At the MACE-MPA-0 (machine-learned potential) level, Cd2Hg2ZnTe5 [R3m] (-0.75% biaxial strain in the (0001) plane) shows a volume of 35.1 Å³/atom.
At the PET-OMat-S (machine-learned potential) level, ZnVCrO4 [No. 74] shows a volume of 11.1 Å³/atom.
At the PBEsol level, cubic LaAlO3 [Pm-3m] (-1% uniaxial strain along [001]) shows a volume of 10.6 Å³/atom. Measurements on unstrained LaAlO3 (Pm-3m) find a volume of 11.11 Å³/atom (diffraction).
According to r²SCAN, Ti3Ta3Ru4Cu2 [No. 164] ((0001) biaxial strain, ε = -2.4%) has a volume of 14.6 Å³/atom.
At the PET-OMat-S (machine-learned potential) level, MnTaN2 [No. 187] (remark: not the ground state) shows a volume of 10.1 Å³/atom.
At the PET-MAD-S 1.6 (machine-learned potential) level, Zr4VC5 [No. 166] ((0001) biaxial strain, ε = -0.75%) shows a volume of 12.1 Å³/atom.
According to PBE+D3(BJ), Al4TeSe2S [No. 156] ((0001) biaxial strain, ε = +0.75%) has a volume of 25.4 Å³/atom.
At the LDA level, SnHf3O8 [P3m1] shows a volume of 29.0 Å³/atom.
At the PBEsol level, CuAu-I-type GaAs0.5Sb0.5 (remark: doubtful) shows a volume of 25.6 Å³/atom.
According to PET-OMAD-S+D3(BJ) (machine-learned potential), HfSn3O8 [No. 47] has a volume of 10.7 Å³/atom.
At the PBE level, Na6SbBi [P-6m2] shows a volume of 30.6 Å³/atom.
According to optB88-vdW, ZrSn3S8 [No. 12] has a volume of 23.5 Å³/atom.
According to MACE-MPA-0 (machine-learned potential), SrPbRu2O6 [No. 121] has a volume of 12.7 Å³/atom.
At the PET-OMat-S (machine-learned potential) level, Mg2Cd3S4Te [I-4m2] shows a volume of 26.7 Å³/atom.
At the SevenNet-0 (machine-learned potential) level, Ti2Nb2Co5Ni [No. 123] (ε_[110] = -0.75%, uniaxial) shows a volume of 13.2 Å³/atom.
At the TPSS level, cubic perovskite cesium germanium iodide shows a volume of 42.0 Å³/atom. When CsGeI3 (R3m) is measured, the volume is 42.79 Å³/atom (293 K, diffraction).
At the PET-OMat-S (machine-learned potential) level, Li7TaO6 [No. 146] (ε_[1-100] = +1.5%, uniaxial) shows a volume of 9.5 Å³/atom.
At the PBE level, BaTiO3 [Amm2] shows a volume of 13.7 Å³/atom. Experiment gives it a volume of 12.87 Å³/atom (diffraction).
According to PBE, NiPt3Si4 [No. 6] ((001) biaxial strain, ε = -2.4%) has a volume of 14.3 Å³/atom.
According to PBE, BaFeSTe [No. 25] (remark: doubtful) has a volume of 28.4 Å³/atom.
At the PET-OMAD-S (machine-learned potential) level, CuPt-ordered InP0.5As0.5 [No. 160] (ε_[0001] = -1%, uniaxial) shows a volume of 26.6 Å³/atom.
According to LDA, BaAl2ZrO6 [No. 155] has a volume of 10.6 Å³/atom.
At the PBEsol level, ordered Ga0.5Al1.5O3 [No. 8] (ε_[001] = +1.6%, uniaxial) shows a volume of 9.8 Å³/atom.
At the PBE+D3(BJ) level, ordered In0.5Ga0.5Se [No. 187] shows a volume of 26.9 Å³/atom.